formula; symmetry; case; experiment; theory; remark; result
La2Ir3Al3; P4/nmm; -; -; r2SCAN meta-GGA; -; E_form -0.93 eV atom⁻¹
Ca₃Cu₂Si₂; Immm, No. 71; (001)-oriented surface; -; r2SCAN meta-GGA; -; E_vac − EF 2.36 eV
perovskite-type EuRh₃B; -; -; -; r2SCAN meta-GGA; -; E_form -0.53 eV atom⁻¹
Zr₂AlN MAX phase; -; -; -; r2SCAN meta-GGA; -; cell volume per atom 16.4 Å³/atom
Ba2Cu7Se6; Amm2; element: Cu, temperature: 600, vacancies: 0; -; PET-MAD, by classical dynamics; -; "log10 of the Cu tracer diffusivity D* (or its upper limit) from 600 K MD simulations of the pristine crystal with a universal ML force field -5.50 cm²/s; activation energy for Cu diffusion in the perfect crystal from MD with a universal potential 0.23 eV"
HoNi₄As₂; P4₂/mnm, No. 136; -; -; r2SCAN meta-GGA; 4f moments left out; magnetic moment per atom 0.00 μB/atom
ZrGeSb; P4/nmm; -; -; r2SCAN meta-GGA; -; "mass per unit volume 7.46 g/cc; cohesive energy of the solid 4.69 eV atom⁻¹; total density of states (TDOS) at EF 0.32 per eV per atom"
+0.5% strained surface of H₂N–Si(NH)–CH₂–Si–F dimers; -; -; -; DFT (PBE); -; strain plus steric repulsion energy 1.16 eV per dimer
Cs2YbI2Br2; I4/mmm; (213) surface; -; r²SCAN+rVV10; perhaps lowered by a distortion; γ_surf 0.28 J/m2
Si: silicon with 1 Pt and 1 H added, structure 167aac; -; -; -; r2SCAN meta-GGA; -; E − E_start -0.83 eV
Tl₂Sn₂S₃; C2/c, No. 15; -; -; r²SCAN+rVV10; -; magnetic moment per atom 0.00 μB/atom
Cs₃IrF₆; P-1, No. 2; -; -; r2SCAN meta-GGA; -; E_form -2.51 eV atom⁻¹
defect chalcopyrite CdGa2S4; I-4; (100) surface; -; r²SCAN+rVV10; -; "ionisation potential from a semi-local functional 7.50 eV; E_vac − E_CBM (semilocal DFT) 4.74 eV"
layered alpha-lithium metaaluminate; -; (10-17)-oriented surface; -; r²SCAN+rVV10; -; γ_surf 1.44 J/m2
Ba₄Pd₁₁Cd₂; C2/m, No. 12; (001)-oriented surface; -; r2SCAN meta-GGA; -; γ_surf 0.35 J/m2
SrRhGa; P4/nmm, No. 129; -; -; r²SCAN+rVV10; -; "incompressibility 46 GPa; shear elastic modulus 31 GPa; elastic modulus (E) 76 GPa"
Zr3Al; Pm-3m; (110) surface; -; DFT (PBE); -; E_vac − EF 3.83 eV
LiBiO₂; Ibam, No. 72; (100)-oriented surface; -; r²SCAN+D4; -; γ_surf 0.21 J/m2
Cs₃TlV₂O₆F₂; P-3m1, No. 164; -; -; r2SCAN meta-GGA; -; "EST(h⁺) 1.21 eV; STH level depth 2.51 eV"
calcium dioxide (CaO₂); I4/mmm, No. 139; -; formation enthalpy = -157.5 kcal/mol; r²SCAN+rVV10; -; E_form -2.15 eV atom⁻¹
RhPb₂; I4/mcm, No. 140; (110)-oriented surface, alternative termination; -; r²SCAN+rVV10; -; γ_surf 0.79 J/m2
Si with 2×10¹³ cm⁻³ Ga at +0.32% strain; -; -; -; VASP (r²SCAN); -; "EB 43.2 meV; carrier freeze-out temperature 53.2 K"
ScOBr; Pmmn; -; volume = 20.36 Å³/atom (293 K, diffraction); HSE06+D3; -; cell volume per atom 19.6 Å³/atom
MoSe2: monolayer MoSe2 with 3 O and 1 H added, and 1 Se removed, structure adb2e0; -; -; -; r2SCAN meta-GGA; -; E − E_start -0.17 eV